Calculated properties

Compound & Symmetry & Method & Volume [Å³ per atom] & experiment \\
\hline
LiTiSi2O6 & C2/c & r2SCAN+U & 10.7 & - \\
trigonal K3SeS2 & P31m, No. 157 & r2SCAN+rVV10 & 31.0 & - \\
KCuTe2 & I-4m2 & r2SCAN+rVV10 & 28.4 & - \\
willemite-II Si3N4 & I-43d, No. 220 & DFT (PBE) & 9.8 & Si3N4 (P63/m): volume = 10.40 Å³/atom (295 K, diffraction) \\